Crystal; Symmetry; System; Theory; Remark; Result; experiment
CuIrRu; P4/nmm, #129; -; PET-OMat-S (machine-learned potential); without LO-TO splitting; highest Γ-point phonon frequency 235 cm-1; -
ordered Ge0.125Si0.875; P-4m2, #115; -; r²SCAN; -; "a-axis length 3.864 Å; lattice parameter c 10.93 Å; density 2.739 g/cm³; average nearest-neighbor distance 2.362 Å"; -
SnIr2MnSc2; P-3m1, #164; -; PBEsol; -; "S-wave velocity of the polycrystalline material 2.020 km s⁻¹; θ_D^el 264.8 K"; -
ordered Sn0.25Ge0.5Si0.25O2; P-4, #81; -; PBEsol; -; bulk modulus B_0 23 GPa; -
ZrCu2STe2; C2/m, #12; -; PBEsol; -; "G_VRH 22.43 GPa; Young's modulus E in the Hill approximation 58.62 GPa; VRH Poisson's ratio 0.307; polycrystalline longitudinal sound velocity 3.597 km s⁻¹; S-wave velocity of the polycrystalline material 1.899 km s⁻¹; θ_D^el 223.9 K"; -
Nb2AuC; R-3m; -; PBEsol+DMFT; -; "largest local d moment surviving at long times in the paramagnet 0.065 μ_B; largest unscreened (instantaneous) d-shell local moment 1.695 μ_B; ratio of the quasiparticle effective mass to the band mass 1.074"; -
Pt; -; uniaxial strain ε = +2% along [111]; PET-MAD-S 1.6 (machine-learned potential); -; mean atomic volume 15.5 Å³/atom; unstrained Pt (Fm-3m): volume 15.09 Å³/atom (diffraction)
Au3B2; R-3c, #167; fixed Pt3B2 cell; PBEsol; -; density of states within about 0.2 eV of the Fermi energy 0.345 states/eV per atom; -
ordered CdSe0.75Te0.25; P3m1, #156; -; revPBE0; -; calculated bandgap energy 1.70 eV; -
SnPb2F8; C2/m, #12; -; HSE06+BSE; -; "electron–hole binding energy of the lowest direct excitonic state 1.116 eV; refractive index n at 589 nm with electron-hole interaction 1.824"; -
ordered Ga0.75Al0.25P0.25As0.75; Amm2, #38; -; r²SCAN; -; "lowest ω_opt(Γ) (< 0 if imaginary) 65.60 cm-1; average κ_L at 300 K 39.08 W/m-K; directionally averaged lattice thermal conductivity at 300 K without isotope scattering 39.95 W/m-K"; -
GeS2; P3121; -; CHGNet 0.3.0 (machine-learned potential); without LO-TO splitting; highest Γ-point phonon frequency 334 cm-1; -
In2Mg6N; Fm-3m, #225; -; PBEsol; -; "lowest ω_opt(Γ) (< 0 if imaginary) 85.54 cm-1; λ_e-ph 0.401; electron MFP at 300 K 9.695 nm"; -
ordered Mg0.5Zn0.5Sc; Fm-3m, #225; -; SevenNet-l3i5 (machine-learned potential); -; formation energy from the elements -0.20 eV/atom; -
BeZn3TeS3; R3m; -; PBEsol; -; CBM effective mass 0.24 m_0; -
AsNbO4; Cmc21, #36; -; r²SCAN; -; CBM effective mass 2.00 m_0; -
MoSnS4; Amm2, #38; -; HSE06+D3(BJ); -; formation energy from the elements -0.43 eV/atom; -
RhCuW4Ta6; I4/mmm, #139; -; PET-MAD-S 1.6 (machine-learned potential); -; bulk modulus B_0 195 GPa; -
Cd2BaP2; P-3m1, #164; -; PBEsol; without LO-TO splitting; highest Γ-point phonon frequency 257 cm-1; highest zone-centre phonon 262 cm⁻¹ (powder, Raman)
Co4YMg; F-43m, #216; -; r²SCAN; -; mean atomic volume 14.4 Å³/atom; -
InYI4; C2/m, #12; -; r²SCAN+rVV10; without LO-TO splitting; highest Γ-point phonon frequency 176 cm-1; -
Pb3BaS4; Cmmm, #65; -; PBEsol; without LO-TO splitting; highest Γ-point phonon frequency 249 cm-1; -
SnInAu; F-43m, #216; -; r²SCAN; -; "a-axis length 6.638 Å; density 9.776 g/cm³; average nearest-neighbor distance 2.874 Å; d_min(Au–any atom) 2.874 Å"; -
ordered TiGe0.5Si1.5; P4/mmm, #123; -; PBEsol; -; calculated bandgap energy 0.00 eV; -
Cd2AlAsN4; Pmn21; -; r²SCAN; doubtful; hole conductivity effective mass (directional harmonic mean) 1.233 m_0; -
Y2SrF8; C2/m, #12; uniaxial strain ε = -0.5% along [001]; r²SCAN; -; calculated bandgap energy 7.90 eV; -
Ba4ZnIn; P4/mmm; -; optB88-vdW; doubtful; density of states within about 0.2 eV of the Fermi energy 0.794 states/eV per atom; -
HfRuCoP2; I-4m2; -; MS1; -; formation energy from the elements -0.73 eV/atom; -
ordered Ga0.5Al0.5As; P21/m, #11; -; PBEsol; -; calculated bandgap energy 0.22 eV; -
AgGeNS; C2/c, #15; -; r²SCAN; doubtful; hole conductivity effective mass (directional harmonic mean) 2.132 m_0; -
ordered Ga1.5Al0.5NSb; Cmm2, #35; -; r²SCAN; without LO-TO splitting; highest Γ-point phonon frequency 669 cm-1; -
Al2InP2Sb; P3m1, #156; biaxially strained by +1.2% in the (0001) plane; r²SCAN; -; "a-axis length 4.147 Å; lattice parameter c 10.18 Å; density 3.859 g/cm³; average nearest-neighbor distance 2.488 Å; minimum distance from In to its nearest neighbors 2.549 Å; maximum distance from In to its first-shell neighbors 2.706 Å"; -